{"compound": "HfWSe4", "space_group": "P2/m, No. 10", "method": "TASK", "density of electronic states g(E) within roughly 0.2 eV on either side of the Fermi level [states/eV per atom]": 0.488}
{"compound": "Y5Sn3", "space_group": "P6_3/mcm, No. 193", "method": "PBEsol", "heat of formation [eV per atom]": -0.84, "observed": "formation enthalpy = -582.4 kJ/mol (calorimetry)"}
{"compound": "La3NbO7", "space_group": "Cmcm, No. 63", "method": "evGW0@r2SCAN", "theoretical smallest valence-to-conduction band gap at the same k-point [eV]": 4.947}
{"compound": "HfZr2S3Te3", "space_group": "Cm", "system": "at 6 GPa", "method": "r2SCAN+D3(BJ)", "lattice constant a [Å]": 19.13, "unit-cell edge length b [Å]": 3.653, "unit-cell parameter c [Å]": 6.067, "ρ [g/cm^3]": 6.594, "⟨dNN⟩ [Å]": 2.608, "d_min(Hf–first shell) [Å]": 2.453}
{"compound": "HgSnBi2", "space_group": "P4/mmm, No. 123", "method": "HISS", "density of electronic states g(E) within roughly 0.4 eV on either side of the Fermi level [states/eV per atom]": 0.428}
{"compound": "Mo7Ru", "space_group": "Im-3m, No. 229", "method": "HSE06", "density of electronic states g(E) within roughly 0.2 eV on either side of the Fermi level [states/eV per atom]": 0.790, "VRH shear modulus G [GPa]": 125.3, "Hill-averaged Young's modulus [GPa]": 329.1, "c11 [GPa]": 483.2, "c12 [GPa]": 199.5, "c44 [GPa]": 115.3}
{"compound": "HgPbS", "space_group": "P3m1", "method": "v2-sregTM", "absorption edge at α = 10 μm⁻¹ [eV]": 1.335, "reflectance at 589 nm [%]": 46.82, "refractive index at 589 nm": 4.483, "extinction coefficient at 589 nm": 1.913, "refractive index at 193 nm": 0.712, "extinction coefficient at 193 nm": 1.622}
{"compound": "MgGa", "space_group": "C2/m", "method": "r2SCAN", "lattice constant a [Å]": 10.42, "unit-cell edge length b [Å]": 3.157, "unit-cell parameter c [Å]": 4.822, "ρ [g/cm^3]": 4.132, "⟨dNN⟩ [Å]": 2.845, "angle β between the conventional lattice vectors a and c [deg]": 107.7}